Simulation summary

At the GGA-PBEsol level, SnSi2O6 in #5 shows a calculated band gap of 3.32 eV.

At the PBEsol0 level, ZnS in P63/mmc shows a calculated band gap of 2.03 eV. Measurements on ZnS (phase not stated) find a band gap of 3.7 eV (298 K).

At the TPSS level, NiFe in #187 (+1.5% shear, axes [1-100] and [0001]) shows a calculated band gap of 0.00 eV.

At the HSE06@PBE level, Na2TaNbO6 in #225 (ε = +2% along [110], all other strain components zero) shows a calculated band gap of 3.72 eV.

According to HSE, KAgH2O2 in #6 has a calculated band gap of 2.64 eV.

At the GGA-PBE level, NbSnS4 in #10 shows a calculated band gap of 0.00 eV.

At the GGA-PBE level, ordered Ti0.75Hf0.25Si in #47 shows a calculated band gap of 0.00 eV.

At the DFT-LDA level, B19 WIr (+3.38% shear, axes [001] and [010]) shows a calculated band gap of 0.00 eV.

According to WC, cubic BaZrO3 in #221 (-1.2% (110) biaxial strain) has a calculated band gap of 3.05 eV. When unstrained BaZrO3 (perovskite, Pm-3m) is measured, the band gap is 5.0 eV (powder, optical spectroscopy).

According to GW (G0W0 from PBEsol), ordered Sc0.75In0.25N in #65 (+2.4% (001) biaxial strain) has a calculated band gap of 1.68 eV.

At the GGA-PBE level, CoAg2Cu in #187 shows a calculated band gap of 0.00 eV.

At the r²SCAN level, Ca3PSb in #25 shows a calculated band gap of 0.52 eV.

According to TPSS, TaNbN2 in P-6m2 (+3% uniaxial strain along [11-20]) has a calculated band gap of 0.00 eV.

According to GGA-PBE, Hf2N in #136 (ε_biax = +2.25% in the (001) plane, all other strains zero) has a calculated band gap of 0.00 eV.

At the vdW-DF level, Co3Ni4Cu3 in #156 (-3% (0001) biaxial strain) shows a calculated band gap of 0.00 eV.

At the PBE+D3(BJ) level, PbHgTe2 in #160 shows a calculated band gap of 0.26 eV.